At the rVV10 level, rock-salt hafnium(IV) carbide shows a calculated E<sub>g</sub> of 0.00 eV.
At the r2SCAN+rVV10 level, an atomically thin sheet of 6R-plumbous iodide (3 layers) shows a calculated E<sub>g</sub> of 2.74 eV. Experimentally, PbI2 (P63mc) has an optical gap of 2.58 eV (nanostructure, 3 layers, 3 nm, 4 K, exciton photoluminescence peak wavelength).
According to PBE, As4 Mo1 Nb1 in P1 has a calculated E<sub>g</sub> of 0.00 eV.
At the PBE+D3(BJ) level, Bi1 Ca1 F1 S2 in P4/nmm (remark: doubtful: the k-points may have missed a band edge, or a crossing of bands) shows a calculated E<sub>g</sub> of 0.81 eV.
At the HSE06 level, cubic rubidium hexabromostannate(IV) shows a calculated E<sub>g</sub> of 2.33 eV.
According to HSE06, a (1 1 0) slab of N2 Sc1 Y1 in P4/mmm (7.0 Å film) has a calculated E<sub>g</sub> of 1.10 eV.
According to PBE+D3, PbSi2C3 in Imm2 has a calculated E<sub>g</sub> of 0.80 eV.
According to HSEsol, As2 Ga3 Sb1 in I-4m2 has a calculated E<sub>g</sub> of 0.77 eV.
According to HSE06@PBE, the (100) surface of GaAl4P5 in Imm2 (7.8 Å film) has a calculated E<sub>g</sub> of 2.18 eV.
At the optB88-vdW level, an atomically thin sheet of Se4 Ta1 W1 in C2/m (1 layer) shows a calculated E<sub>g</sub> of 0.00 eV.
At the PBE level, a (1 0 0) slab of Cu2 Pb1 S4 Zn1 in I-4 (5.5 Å film) shows a calculated E<sub>g</sub> of 0.65 eV.
At the PBE+D3(BJ) level, Ge1 Mg2 P6 Si2 Zn1 in Cm shows a calculated E<sub>g</sub> of 0.00 eV.
At the LDA level, a (1 1 0) slab of Co1 Mn1 Ni2 in Pmmm (7.9 Å film) (remark: not the ground state) shows a calculated E<sub>g</sub> of 0.00 eV.
According to PBEsol+D3(BJ), a (0 1 0) slab of Ba1 Cl1 Sb1 in Cc (5.3 Å film) (remark: doubtful: the gap is so narrow that the bands may be crossed or inverted) has a calculated E<sub>g</sub> of 0.04 eV.
At the GLLB-SC level, Hf1 O3 Sn1 in R-3 shows a calculated E<sub>g</sub> of 3.78 eV.
At the PBE level, the (100) surface of TiCuAl2 in Pmn21 (8.2 Å film) shows a calculated E<sub>g</sub> of 0.00 eV.
According to LDA, a (1 0 0) slab of C11b moly disilicide (8.0 Å film) has a calculated E<sub>g</sub> of 0.00 eV.
At the vdW-DF-C09 level, a (10-11) slab of diiron trioxide in R-3c (5.8 Å film) shows a calculated E<sub>g</sub> of 0.00 eV. As measured, bulk Fe2O3 (α) has a band gap of 2.2 eV (300 K, indirect).
At the BLYP level, a (1 0 0) slab of Mo1 Si6 W2 in Fmmm (9.1 Å film) shows a calculated E<sub>g</sub> of 0.00 eV.
At the PBE level, Ta3WMo2 in Amm2 shows a calculated E<sub>g</sub> of 0.00 eV.
According to PBE+D3(BJ), an atomically thin sheet of 3R-MoSSe (2 layers) has a calculated E<sub>g</sub> of 0.87 eV. Experimentally, MoSSe (P3m1) has an optical gap of 1.68 eV (film, 1 layer, photoluminescence).
According to optB88-vdW, a sheet of alpha-SnO in P4/nmm (2 layers) has a calculated E<sub>g</sub> of 1.27 eV. As measured, SnO (P4/nmm) has an optical gap of 4.2 eV (nanostructure, 1 layer, electron energy-loss onset).
According to HSE06+D3(BJ), zinc-blende silver monobromide has a calculated E<sub>g</sub> of 2.43 eV. In the lab, AgBr (Fm-3m) shows a band gap of 2.8 eV.
According to HSE06+D4, Al1 Cu2 In1 O4 in P-3m1 has a calculated E<sub>g</sub> of 1.96 eV.